First-principles data

(10-10) wurtzite AlAs surface in P6_3mc, d_slab = 10.5 Å / r²SCAN+D3(BJ) / CBM depth below vacuum 3.71 eV [experiment: AlAs (F-43m): electron affinity = 3.5 eV (300 K)]
rutile VO2 in P42/mnm, (100) surface, 9.1 Å film / r²SCAN / total magnetic moment per atom 0.33 μ_B/atom
tetragonal Zr2CN in P4/mmm / GGA-PBEsol / unit-cell edge length a 3.262 angstrom / c 4.605 angstrom
(001) tetragonal NbWSi4 surface in I4_1/amd, d_slab = 8.0 Å / r²SCAN / work function φ 4.38 eV
Ga2NAs in P3m1, (11-20) surface, 9.0 Å film / MACE-MPA-0 (machine-learned potential) / E_surf 0.13 J/m^2
KHg2 in Imma / r²SCAN / volume per atom 31.5 Å3/atom [experiment: volume = 30.55 Å³/atom (diffraction)]
scheelite ZrGeO4, neutral Zr vacancy, simulation box of 24 atoms / GGA-PBEsol (remark: doubtful: the moment doesn't fit the electron count, so bands are partly filled on this k-mesh) / total spin moment per cell 2.817 Bohr magnetons / maximum site-projected spin moment 0.612 Bohr magnetons
orthorhombic NiSi in Pmmn / GGA-PBEsol / DOS within ~0.2 eV of E_F 0.277 states/eV per atom / average Fermi velocity 5.804 10⁵ m/s
wurtzite InAs in P63mc / GGA-PBEsol / volume per atom 28.1 Å3/atom [experiment: InAs (F-43m): volume = 27.79 Å³/atom (diffraction)]
(10-10) trigonal NiPd5 surface in P-3m1, d_slab = 9.6 Å / LDA / DOS within ~0.2 eV of E_F 2.026 states/eV per atom / spin polarization near E_F -35.45 % / maximum site-projected spin moment 0.880 Bohr magnetons
monoclinic ordered Ta0.5Nb1.5O5 in Pm / GGA-PBEsol / mixing energy relative to Ta2O5 and Nb2O5 in the Pmmn structure 1.025 meV/atom
zinc-blende SnC in F-43m / PBE+D3 / calculated minimum direct band gap 0.789 eV
trigonal MoTaS3Te in P3m1, neutral Ta vacancy, relative to the pure elements, supercell of 24 atoms / PBE+D3(BJ) / E_f 5.66 eV
trigonal WHfCN in P3m1, neutral C vacancy, relative to the pure elements, supercell of 36 atoms / GGA-PBE / E_f 2.29 eV
(11-20) trigonal ordered AlP0.5As0.5 surface in P3m1, d_slab = 9.9 Å / GGA-PBE / average nearest-neighbor distance 2.383 angstrom / slab thickness between the outermost nuclei 8.515 angstrom / shortest nearest-neighbor distance 2.317 angstrom
Be3ZnSTeSe2 in Cm / r²SCAN+rVV10 / volume per atom 18.9 Å3/atom
(10-10) hexagonal close-packed Os surface, d_slab = 14.2 Å / rev-vdW-DF2 (remark: doubtful: it includes the strain energy of another functional's geometry) / E_surf 4.08 J/m^2
monoclinic ZrHfSi2O8 in Cm, vanadium at the Si position (site 2 of 2), with 12.5% vanadium / r²SCAN+D3(BJ) / total spin moment per cell 1 Bohr magnetons / maximum site-projected spin moment 0.706 Bohr magnetons
rhombohedral Fe3Y in R-3m / LAK / DOS within ~0.4 eV of E_F 0.639 states/eV per atom / spin polarization near E_F -56.27 % / maximum site-projected spin moment 2.694 Bohr magnetons [experiment: ordered moment = 1.77 μB (polycrystal, for Fe, 2 K, mean over Fe sites)]
Bi4Sb4SeS3Te8, sheet / GGA-PBEsol / average nearest-neighbor distance 2.912 angstrom / thickness excluding van der Waals radii 7.342 angstrom / unit-cell edge length a 8.354 angstrom / mean interatomic distance between selenium and its 3 nearest neighbouring atoms 2.862 angstrom / mean interatomic distance between sulfur and its 3 nearest neighbouring atoms 2.744 angstrom
hexagonal Ga2InTl3C3 in P-62m / MACE-MPA-0 (machine-learned potential) (remark: doubtful: it relaxed to a cell whose proportions differ from the given one's by over 8%) / volume per atom 19.9 Å3/atom
monoclinic ordered Ta0.5Nb0.5N in Pm, neutral N vacancy (site 3 of 6), relative to the pure elements, supercell of 24 atoms / SevenNet-l3i5 (machine-learned potential) / E_f 3.71 eV
rhombohedral NiPtSe2 in R3m, sheet, 1 ML / PBE+D3(BJ) (remark: doubtful) / work function φ 5.03 eV
monoclinic ordered Ta0.5Nb0.5Ru in P2/m / PET-OMat-S (machine-learned potential) / bulk elastic modulus 232 GPa